| Compound | Space group | System | Method | Remark | Result | observed |
|---|---|---|---|---|---|---|
| Sn2Sb2Te3S2 | Cm | - | DFT-r2SCAN | - | E_f -0.18 eV per atom | - |
| iron monosilicide (FeSi) | P6/mmm | - | PBEsol+DMFT | - | calculated bandgap energy 0.00 eV | FeSi (cubic B20, P213): band gap = 0.07 eV (single crystal, 10 K, infrared reflectivity with Kramers-Kronig analysis) |
| La3S7Ta | Cmcm | - | DFT-PBEsol | - | mean atomic volume 22.8 A^3/atom | - |
| Y2CoWO6 | R-3 | - | DFT-r2SCAN | doubtful: the run may have ended in a false, metastable or unconverged electronic or spin state | electronic density of states near the Fermi level (within about 0.2 eV) 0.554 states/eV per atom; spin polarization near the Fermi level 3.85 %; maximum site-projected spin moment 0.410 Bohr magnetons | - |
| Ga3HfPd4 | R-3m | - | DFT-r2SCAN | - | ρ 10.94 g/cm³; mean nearest-neighbour distance 2.615 angstrom; a-axis lattice constant 4.438 angstrom; lattice parameter c 21.72 angstrom; d_avg (Ga site to first-shell neighbours) 2.846 angstrom | - |
| AuCuPdSn | Ama2 | - | DFT-r2SCAN | doubtful: two programs disagree under PBEsol | real part of the complex refractive index at 193 nm 1.434 | - |
| Ga2GeNi12Ta | I4/mmm | - | DFT-r2SCAN | - | E_f -0.29 eV per atom | - |
| dimanganese boride (Mn2B) | Fddd | +3% (100) biaxial strain, out-of-plane dimension fixed | DFT-r2SCAN | - | electronic density of states near the Fermi level (within about 0.4 eV) 1.058 states/eV per atom; total energy per atom referenced to zero strain 36.54 meV/atom; mean in-plane stress σ∥ (positive = tensile) 21.29 GPa | - |
| BiSbSe3 | C2/m | - | r²SCAN+D3(BJ) | - | hole eff. mass (directional harmonic avg.) 0.468 m_e | - |
| Cr8Al | I4/mmm | - | r²SCAN-L | doubtful: it includes the strain energy of another functional's geometry | E_f 0.03 eV per atom | - |
| θ-Al2Cu | I4/mcm | uniaxially strained by -1.5% along [100] | DFT-HSE06 | - | total energy per atom referenced to zero strain 1.661 meV/atom; stress along the uniaxial loading direction (positive for tension) -2.369 GPa | - |
| RhPd3 | Pmmn | on the lattice of RhNi3 | PBEsol+SOC | - | electronic density of states near the Fermi level (within about 0.2 eV) 1.670 states/eV per atom | - |
| S5TeTiW2 | Cm | - | rev-vdW-DF2 | - | E_f -0.91 eV per atom | - |
| C2N4O4Se3 | C2/c | - | r²SCAN+D3(BJ) | - | calculated minimum vertical band gap 1.319 eV | - |
| BeCdSSe | R3m | - | DFT-PBEsol | - | calculated bandgap energy 0.96 eV | - |
| C34H28N4 | C2/m | at p = 1.5 GPa | BEEF-vdW | - | mean atomic volume 9.5 A^3/atom | C34H28N4 (C2/m) at ambient pressure: volume = 10.25 Å³/atom (296 K, diffraction) |
| FeMn6Pt2 | C2/m | - | MACE-MPA-0 (machine-learned potential) | not the ground state | E_f -0.12 eV per atom | - |
| Al5Mo | P321 | - | OFR2 | doubtful: it includes the strain energy of another functional's geometry | E_f -0.24 eV per atom | - |
| Cs2CoSeSF | Cm | -1% uniaxial strain along [11-20] | DFT-r2SCAN | doubtful | hole eff. mass (directional harmonic avg.) 2.557 m_e | - |
| Cd6PbSe6SnTe2 | Pm | - | MACE-MPA-0 (machine-learned potential) | - | mean atomic volume 26.1 A^3/atom | - |
| Co3FeMnNi2Pt | P2/m | (001)-plane biaxial strain: +1.2% | DFT-r2SCAN | - | net spin moment 1.71 Bohr magnetons per atom | - |
| beta-YDS | - | - | SevenNet-0 (machine-learned potential) | - | mean atomic volume 13.4 A^3/atom | volume = 12.91 Å³/atom (100 K, diffraction) |
| C5H6N2O5 | P-1 | - | HSE06+D3(BJ) | - | calculated bandgap energy 3.59 eV | - |
| CsHSn | P21/m | - | DFT-PBEsol | - | average electron effective mass 0.18 m_e | - |